Simulation summary

Zr3N2O3 [No. 63], under uniaxial strain of -0.5% in the [001] direction / PET-OMAD-S (machine-learned potential) / volume: 14.1 Å³ per atom
CrB-type NiB, under uniaxial strain of -0.75% in the [001] direction / LDA / volume: 7.6 Å³ per atom [experimental value: unstrained NiB (Cmcm): volume 8.02 Å³/atom (diffraction)]
L12 TaCo3 [No. 221], external pressure of 1.5 GPa / PET-MAD-S 1.6 (machine-learned potential) / volume: 11.6 Å³ per atom [experimental value: TaCo3 (Pm-3m) at ambient pressure: volume 12.36 Å³/atom (diffraction)]
RhCo [R-3m] / PBE / volume: 12.8 Å³ per atom
InGe [No. 119] / PET-OMat-S (machine-learned potential) / volume: 23.5 Å³ per atom
Sn2Ge3Si3 [P3m1], at 2 GPa / PBEsol / volume: 23.7 Å³ per atom
HfSnS3Se [No. 156] / PET-OMat-S+D3(BJ) (machine-learned potential) / volume: 22.9 Å³ per atom
InNaO [No. 93] / PBE / volume: 22.3 Å³ per atom